Computed values

gaseous PdF3⁺, singlet, cation of: palladium trifluoride | ωB97M-V//ωB97X-D3(BJ) (remark: a ground state's spin is unsure) | relative electronic energy of the triplet (singlet = 0) 0.02 eV
wz-AlN containing Mg and Zr at overall cation-site fractions of 12.5% and 12.5%, with the dopants filling consecutive (0001) cation layers in turn, Al$_{36}$Mg$_6$Zr$_6$N$_{48}$ periodic cell, no epitaxial constraint, relaxed lattice | GGA-PBEsol (remark: not checked against measurements) | cell length a 3.186 Å | lattice constant c 5.141 Å
amorphous gallium zinc oxide with an atomic Ga:Zn ratio of 1:1, O atom (bonded to 2 Ga and 2 Zn; to 2 Ga and 1 Zn without the defect; 2.59 Å from the defect) at an O vacancy holding one H (charge +1; as H on metal; the missing O was bonded to 2 Ga and 1 Zn; nearest metals Zn at 1.9 Å, Ga at 2.1 Å, Ga at 2.2 Å, Ga at 3.2 Å and Zn at 3.2 Å) | r²SCAN (remark: such values missed their lab check; a learned potential made the glass) | NQCC C_Q for ¹⁷O 2.29 MHz | EFG asymmetry parameter η 0.71
SiO$_2$/Si$_{0.5}$Ge$_{0.5}$(001) system with the in-plane lattice parameter fixed to that of Si, interstitial H (charge -1; 4.5 Å into the amorphous SiO2 from the interface; nearest its centre are H at 0.0 Å, Si at 1.5 Å and O at 2.3 Å) in a stack | PBEsol on HSE06 geometries (remark: atoms' shifts narrowly missed their lab check; one small model of the interface; the alloy is an ordered stand-in) | defect-induced initial-state ΔE$_B$(Si 2p) for one atom at a distance of 3.1 Å from the defect center -1.28 eV | initial-state O 1s core-electron binding energy shift (ΔCEBE) induced by the defect on one atom lying 3.1 Å from its centre, the lower in value of 2 classes at that radius -0.75 eV | initial-state ΔBE(O 1s) due to the defect (avg. of 2 atoms, higher ΔBE of 2 site types 3.1 Å from defect center) -0.49 eV | defect-induced initial-state ΔE$_B$(O 1s) for one atom at a distance of 3.3 Å from the defect center -0.71 eV | defect-induced initial-state ΔE$_B$(Si 2p) for one atom at a distance of 3.5 Å from the defect center -0.49 eV | defect-induced initial-state ΔE$_B$(O 1s) for one atom at a distance of 3.7 Å from the defect center -0.38 eV
clean TiN(100), F atom (bonded to Mo, and to Ti of the surface; one of 4 alike) of intact adsorbed MoF6, coverage = 0.86/nm2 | RPBE ΔSCF on r2SCAN+rVV10 geometries (remark: not checked against measurements) | BE(F 1s) + Φ(adsorbate-free surface) − BE(F 1s, F bonded to Mo in MoF$_6$ gas) -5.88 eV
gas-phase dissociative electron attachment e⁻ + n-C5H12 → CH3CHCH2CH2CH3⁻ + H, parent molecule: pentane | CCSD(T)//ωB97X-D3(BJ) (remark: not checked against measurements) | E$_{th}$ (thermochemical, 0 K) 4.27 eV
the first intermediate in the aqueous cleavage of the Si-O bond of Si(OSi(OH)3)F2-OSi(OH)3 (a cluster model of SiO2) by F⁻, 3 further explicit waters, etchant at 1 mol/L, associative path; at this point: adduct | ωB97M-V/SMD//B3LYP-D4 | Wiberg bond index of the Si–O bond to the leaving group 0.68 | intrinsic atomic orbital partial charge on the central silicon atom 2.01 e | leaving-oxygen IAO charge -1.02 e
the aqueous conversion of [Ga(NH3)4(H2O)2]³⁺ (octahedral, singlet) to [Ga(NH3)4(H2O)]³⁺ (trigonal bipyramidal, singlet), balanced by liquid water | r2SCAN-D4/SMD//B3LYP-D4 with no outer waters (remark: not checked against measurements) | ΔG⦵ at 25 °C 15.5 kJ mol⁻¹
amorphous SiO$_2$ surface carrying 4.1 × 10¹⁴ OH/cm², band of the rock of CH3 bonded to O (4 modes per cell) at the reacting site after the step O-H* + SiPh(OMe)3 → O-SiPh(OMe)2* + MeOH, cell area 1.5 nm² | rev-vdW-DF2 (remark: not checked against measurements; one small patch, and a learned potential made the glass; the product may have lower forms) | IR intensity per cell from the dynamic dipole normal to the surface 29 km/mol
surface reaction Mo(CH$_2$CHCH$_2$)(ads) + H(ads) → Mo(ads) + CH$_3$CHCH$_2$(ads) on Mo(110) | optB88-vdW//rev-vdW-DF2 (remark: the same calculation in rev-vdW-DF2 missed its lab check) | ΔE‡ from the separately adsorbed reactants 1.17 eV
gas-phase conversion of MoOF$_4$ to MoO(SiH$_3$)F$_3$ via silylation by Si$_2$H$_6$ with release of SiH$_3$F | PBE0-D3(BJ) on a saddle from the learned potential OrbMol-v2 (remark: not checked against measurements; DFT didn't confirm this saddle) | singlet transition-state energy without ZPE relative to the free reactants 119.7 kJ mol⁻¹
V$_3$B$_4$ [Immm], (100) single crystal, transport along [010], fully diffuse surface scattering (p = 0) | r2SCAN + a Boltzmann size-effect model (remark: not checked against measurements; its bulk resistivity comes from a calculation that missed its lab check) | 295 K resistivity of a 5 nm-thick film 23.9 μΩ·cm | 295 K resistivity of a 10 nm-thick film 17.6 μΩ·cm | 295 K resistivity of a 20 nm-thick film 14.2 μΩ·cm
surface decomposition of Ru(CH$_2$CHCHCH)* to Ru* + CH$_2$CHCHCH* over Ru(10$\bar{1}$1) | harmonic transition-state theory on optB88-vdW//rev-vdW-DF2 (remark: the same calculation in rev-vdW-DF2 missed its lab check on barriers; the barrier may be too low, as DFT didn't follow the whole path) | log10(k$_1$/s⁻¹), forward step, T = 200 °C 5.3 | log10(k$_1$/s⁻¹), forward step, T = 300 °C 6.6 | log10(k$_1$/s⁻¹), forward step, T = 400 °C 7.5 | log10 of the reverse reaction rate per site in s⁻¹ at unit coverages and 300 °C 5.2
amorphous multicomponent oxide with In, Ga and Zn cations in a mole ratio of 4:2:3, O atom (bonded to 1 In and 2 Ga; 3.34 Å from the defect) at an O vacancy (charge +2; the missing O was bonded to 2 In, 1 Ga and 1 Zn; nearest metals Zn at 2.0 Å, In at 2.2 Å, Ga at 2.3 Å, In at 2.6 Å and Zn at 3.1 Å) | r²SCAN (remark: such values missed their lab check; a learned potential made the glass) | NQCC C_Q for ¹⁷O 6.41 MHz | EFG asymmetry parameter η 0.28
beta-Si$_3$N$_4$ [P6$_3$/m], C$_{Si}$–B$_{Si}$ complex, charge 0, spin 1/2, about C1 symmetry, nucleus: N with 3 Si at 1.74 to 1.75 Å, 2.76 Å from the atom with the most spin | r2SCAN on HSE06 geometries (remark: in a test radical the isotropic part was over 25% off the all-electron value) | a$_{iso}$(¹⁴N) 8.31 MHz | ¹⁴N anisotropic hyperfine constant b (A∥ = a + 2b) 4.42 MHz
O$_3$ adsorbed on fluorinated β-Ga$_2$O$_3$(010) with 2.9 terminal and 8.7 bridging F per nm², 0.73 intact molecules per nm² | r2SCAN+rVV10 (remark: not checked against measurements; the surface is metastable, as it has a lower form) | E$_{ad}$ (negative values indicate attraction to the surface) -0.85 eV
InGaZnO4 [P2/m], Si on Ga's site next to interstitial O, Ga and Zn ordered in rows, charge 0, spin 1/2, about C1 symmetry, nucleus: Si with 5 O at 1.70 to 1.74 Å, part of the defect, 1.7 Å from the atom with the most spin | DD-PBE0 on HSE06 geometries (remark: this charge is never the stable one; the isotropic part lacks core polarization) | isotropic HFCC of ²⁹Si 32.8 MHz | b(²⁹Si) (A∥ = a + 2b) 0.66 MHz
wurtzite AlN containing 4.17 at.% dysprosium relative to total cations, zero stress, one Al$_{46}$Dy$_2$N$_{48}$ special quasirandom structure (SQS), single-domain | HSE (remark: not checked against measurements) | elastic constant C$_{11}$ 381 GPa | elastic constant C$_{12}$ 139 GPa | elastic constant C$_{13}$ 114 GPa | elastic constant C$_{33}$ 354 GPa | elastic constant C$_{44}$ 114 GPa
F-43m SiGe containing 7.3×10²⁰ cm⁻³ of In_Ge defects (3.12% of Ge sites), ordered alloy supercell, periodic charge-neutral doping, pristine r2SCAN lattice constants, SOC not included | HSE06 on r2SCAN geometries (remark: not checked against measurements) | change in VBM energy due to doping, with the host atom cores as reference 0.178 eV | VBM spectral weight 91 % | atom-projected weight of In at the valence band edge E$_V$ 5.5 % | doping-induced conduction band edge shift (aligned at the host cores) 0.051 eV | conduction-band-edge spectral weight after doping 98 % | projection of the CBM state onto In 1.2 %
SiO2 on Si0.75Ge0.25(110) strained to Si, Si dangling bond (backed by three Si, a centre of the Pb family) near the interface, 0.7 Å into the Si0.75Ge0.25 from interface 2, total charge +1, reaction: Si-H + H on an anion → bare Si + H2 | HSE (remark: one path at one site in one model; the H2 is bound to the site; an end point may not be fully relaxed; this method missed its lab check) | forward activation energy 0.53 eV | E$_a$,rev 0.11 eV | ΔE$_{rxn}$ 0.41 eV
silicon nitride wet-etch step in which aqueous H$_3$O⁺ breaks the Si-N bond of the model cluster Si(NH$_2$)$_3$-NHSiH$_3$ by acid hydrolysis, explicit solvation by 3 further H2O, 1 mol dm⁻³ etchant, by an associative mechanism | DLPNO-CCSD(T)/CBS//B3LYP-D4 plus ωB97M-V/SMD solvation (remark: this method missed its lab check) | Int3 adduct free energy vs. free reactants (25 °C) -20.8 kJ mol⁻¹ | ΔG(isolated reactants → TS4 with 3 H transfers) at 25 °C -5.0 kJ mol⁻¹ | ΔG(separated reactants → adduct Int4) at 25 °C -95.8 kJ mol⁻¹ | G(fifth intermediate, adduct) − G(separated reactants) at 25 °C -44.7 kJ mol⁻¹ | Gibbs energy of the sixth transition state relative to the separated reactants (H transfer, 25 °C) -42.2 kJ/mol | G(Int6, adduct) − G(separated reactants) at 25 °C -62.0 kJ mol⁻¹
the reaction CH3CHCH2* → CH3CHCH* + H* on Si-terminated C49-TiSi2(021) (axes a < c < b) | harmonic transition-state theory on r2SCAN+rVV10//rev-vdW-DF2 (remark: the same calculation in rev-vdW-DF2 missed its lab check on barriers; the barrier may be too low, as DFT didn't follow the whole path) | log10(k$_1$/s⁻¹), forward step, T = 200 °C 4.2 | log10(k$_1$/s⁻¹), forward step, T = 300 °C 5.7 | log10(k$_1$/s⁻¹), forward step, T = 400 °C 6.8 | log10 of the reverse reaction rate per site in s⁻¹ at unit coverages and 300 °C 2.9 | log10 of the probability of reaction per surface impingement from the gas at 300 °C -0.9
BN [P$\bar{6}$m2] | rev-vdW-DF2 | cell volume per atom 8.9 Å^3/atom; vs experiment: BN (F-43m): volume = 5.91 Å³/atom (diffraction)
the gas-phase dissociative electron attachment e⁻ + CF3SO3H → CF2SO2OH⁻ + F, parent molecule: trifluoromethanesulfonic acid | CCSD(T)//ωB97X-D3(BJ) (remark: not checked against measurements) | E$_{th}$ (thermochemical, 0 K) 2.65 eV
rutile GeO$_2$ [P4$_2$/mnm], V$_{Ge}$ center, charge 0, spin 1, about Cs symmetry, nucleus: O with 3 Ge at 1.85 to 1.94 Å, 3.7 Å from the atom with the most spin, mean of 2 alike | HSE (remark: a lower, rearranged state exists; the state is in doubt; the ground state is unsure) | a$_{iso}$(¹⁷O) -1.95 MHz | oxygen-17 anisotropic hyperfine constant b, defined by A∥ = a + 2b -1.32 MHz | ¹⁷O nuclear quadrupole coupling e²Qq/h 7.79 MHz | EFG asymmetry parameter η 0.19 | N↑ − N↓ in the atom's Voronoi cell 0.012 electrons | s-orbital spin population in the atom's PAW sphere 0.001 electrons
Zn/Si co-doped rocksalt GaN with 8.33% Zn and 8.33% Si on the cation sites, stress-free, Ga$_{40}$Zn$_4$Si$_4$N$_{48}$ SQS supercell, one configuration | r2SCAN+rVV10 | ECN(Ga) 5.9 | mean interatomic distance from Ga to its bonded neighbors 2.098 Å | ECN(Si) 6.0 | mean interatomic distance from Si to its bonded neighbors 1.951 Å | ECN(Zn) 5.9 | mean interatomic distance from Zn to its bonded neighbors 2.176 Å
loss of one H atom from adsorbed CHNH$_2$ to the Si/Ti-terminated Ti$_5$Si$_3$(0001) surface, leaving CNH$_2$* and H* | rev-vdW-DF2 (remark: this method missed its lab check; the program warned about an electronic state) | activation barrier relative to the adsorbed reactant 0.74 eV
the reaction TaF* + H* → Ta* + HF* on Si-terminated TaSi2(10-12) | harmonic transition-state theory on r2SCAN+rVV10//rev-vdW-DF2 (remark: the same calculation in rev-vdW-DF2 missed its lab check on barriers; only an estimate, as no saddle converged) | log10 of the forward reaction rate per site in s⁻¹ at unit coverages and 200 °C -17.3 | log10 of the forward reaction rate per site in s⁻¹ at unit coverages and 300 °C -11.6 | log10 of the forward reaction rate per site in s⁻¹ at unit coverages and 400 °C -7.6
isolated system of one neutral oxygen atom and one neutral molybdenum atom, pair energy minus the sum of the isolated-atom energies, lowest state found | scalar-relativistic Hartree-Fock (remark: not checked against measurements) | pair potential V(r) at r = 0.15 Å 11014.5 eV | pair potential V(r) at r = 0.2 Å 6482.0 eV | pair potential V(r) at r = 0.25 Å 4078.1 eV | pair potential V(r) at r = 0.3 Å 2666.3 eV | pair potential V(r) at r = 0.35 Å 1810.8 eV | pair potential V(r) at r = 0.4 Å 1275.9 eV
reaction IrCp(CO)2(g) + 5 NH3(g) → Ir(s) + 5 HCN(g) + 2 CO(g) + 15/2 H2(g) | ωB97M-V with measured sublimation enthalpies (remark: this method missed its lab check) | Δ$_r$H(298 K) 9.22 eV
Rh(111) whose terrace holds 6.0 Cl atoms per nm², etch step *RhCl2 + *Cl → RhCl3(g) (the Rh is an adatom, and takes Cl from the terrace), 0.99 nm² surface cell | rev-vdW-DF2//r2SCAN+rVV10 (remark: not checked against measurements; another form of the site takes a further ligand with no barrier; its electronic state is in doubt; r2SCAN+rVV10's magnetism here may be an artefact; the open-shell product is less sure) | ΔE$_{rxn}$ including desorption of the products 3.55 eV
aqueous-phase [Mg(HO$_2$)(OH)(H$_2$O)$_3$], trigonal bipyramidal, singlet, ligand bound by 1 O, protonated at O; ligand, in any protonation state: peroxide | B3LYP-D4/C-PCM with no outer waters | r(Mg–O_lig) 2.002 Å | Mg–O(hydroxide) bond distance 1.932 Å | minimum Mg–O(H2O) bond distance 2.071 Å | longest Mg–OH2 bond length 2.121 Å